At the HSE06 hybrid DFT level, Ca4Fe4P4C3N (#107) shows an energy of formation of -0.31 eV/atom.
According to PET-MAD-S 1.6 (machine-learned potential), VWGe4 (vanadium tungsten germanide) (#12) has an energy of formation of 0.03 eV/atom.
At the PET-MAD-S 1.6 (machine-learned potential) level, TiGeSe4 (#88) shows an energy of formation of -0.54 eV/atom.
According to SevenNet-l3i5 (machine-learned potential), AuCu4MgZn3 intermetallic (#42) has an energy of formation of -0.14 eV/atom.
At the GGA-PBEsol level, Ba2SrCl6 (barium strontium chloride) (#189) shows an energy of formation of -2.62 eV/atom.
At the DFT-LDA level, ordered Sn0.25Si0.25Ge0.5 (#44) (remark: doubtful: it includes the strain energy of another functional's geometry) shows an energy of formation of 0.08 eV/atom.
In the lab, AgInSe2 (I-42d) shows a formation enthalpy of -241.8 kJ/mol. According to MACE-MPA-0 (machine-learned potential), AgInSe2 (silver indium selenide) (#33) has an energy of formation of -0.44 eV/atom.
When CaTaN2 (R-3m) is measured, the formation enthalpy is -643.7 kJ/mol (powder, high-temperature oxide melt drop solution calorimetry). According to r2SCAN+SOC, CaTaN2 (calcium tantalum nitride) (#166) has an energy of formation of -1.43 eV/atom.
At the DFT-LDA level, Sn4SbAs2 (I-42m) (remark: doubtful: it includes the strain energy of another functional's geometry) shows an energy of formation of 0.02 eV/atom.
At the PET-OMat-S (machine-learned potential) level, Cs2SCl4Br2 (#139) shows an energy of formation of -1.14 eV/atom.
At the r2SCAN+SOC level, Y2RhZn6 (P-3m1) (remark: doubtful: it includes the strain energy of another functional's geometry) shows an energy of formation of -0.44 eV/atom.
At the SevenNet-0 (machine-learned potential) level, weberite-type Na2Te2O7 shows an energy of formation of -1.29 eV/atom.